Calculated properties

[PBEsol] β-plumbic oxide, +2.4% (100) biaxial strain: volume = 14.3 Å³ per atom; vs experiment: unstrained PbO2 (P42/mnm): volume = 13.88 Å³/atom (diffraction)
[PBEsol] monoclinic In4AlP3N2 (Cm, monoclinic): bulk modulus = 91 GPa
[HSE06] monoclinic ordered Sn0.25Si0.375Ge0.375 (Pm, monoclinic): Vickers hardness (empirical estimate) = 7.559 GPa, longitudinal speed of sound in a polycrystal = 5.481 km/s, transverse speed of sound in a polycrystal = 3.304 km/s, elastic Debye temperature = 374.9 K
[PET-OMat-S (machine-learned potential)] CoPdNi4 (Cmmm), +2.25% biaxial strain in the (001) plane: energy relative to the unstrained cell = 7.755 meV/atom, mean in-plane stress, positive in tension = 4.490 GPa